First-principles data

With r2SCAN+rVV10, we obtain for ordered Cd0.5Zn0.5PbO2 in Imm2, orthorhombic a volumetric mass density of 7.646 g/cm^3, an average nearest-neighbor distance of 2.122 Å, a lattice parameter along the a axis of 5.740 Å, a cell parameter along the b axis of 5.795 Å, a lattice parameter c of 8.567 Å and an average Pb-site bond length (4 nearest neighbors) of 2.332 Å.

With WC, we obtain for Lu2O3 in Cmcm, orthorhombic (-3% biaxial strain in (010), no Poisson relaxation) a theoretical band gap Eg of 2.17 eV. When unstrained Lu2O3 (Ia-3) is measured, the band gap is 5.5 eV (optical edge).

With BLYP, we obtain for Sr2Ba2Mg2P2BiSb in Cm (remark: doubtful) an electron effective mass of 0.20 m_e.

With HSE06, we obtain for UNa2F8 in I4/mmm, tetragonal (ε_biax = +3.6% in the (001) plane) a theoretical band gap Eg of 4.89 eV.

Calculations on FePdNi6 in P-6m2 with OFR2 yield a near-Fermi-level density of states (DOS, window half-width ≈ 0.2 eV) of 1.350 states/eV per atom, a spin polarization P close to the Fermi level of -75.14 % and a maximum spin magnetic moment on a single atom of 2.964 Bohr magnetons.

With r²SCAN, we obtain for Pb3SSe2 in C2/m (C2/m order) (remark: doubtful) an electron effective mass of 0.16 m_e.

Calculations on Bi3In4Sb in I4mm, tetragonal with HSE06 yield a volume per atom of 30.4 Å³/atom.

Calculations on InBSb2 in R3m with PBEsol yield a lattice parameter along the a axis of 4.076 Å, a lattice parameter c of 21.25 Å, a volumetric mass density of 6.013 g/cm^3 and an average nearest-neighbor distance of 2.421 Å.

Calculations on Sn4HfS8Se2 in C2/m, monoclinic (ε_biax = -1.5% in the (001) plane) with HSE06+D3(BJ) yield a theoretical min. direct gap of 1.797 eV.

With r²SCAN, we obtain for VSrSbO6 in P-1, triclinic (P-1-ordered, unlike-pair fraction 67%) (remark: doubtful) a hole eff. mass (directional harmonic avg.) of 2.296 m_e.

Calculations on HgGaCl4 in P-1 (+1.2% uniaxial strain along [100]) with r2SCAN+D3(BJ) yield a strain-induced change in total energy of 0.146 meV/atom and an applied uniaxial stress (σ > 0 for tension) of 0.229 GPa.

Calculations on ordered Sn0.2Ge0.8S0.4Te0.6 in I4mm, tetragonal with vdW-DF yield a theoretical band gap Eg of 0.17 eV.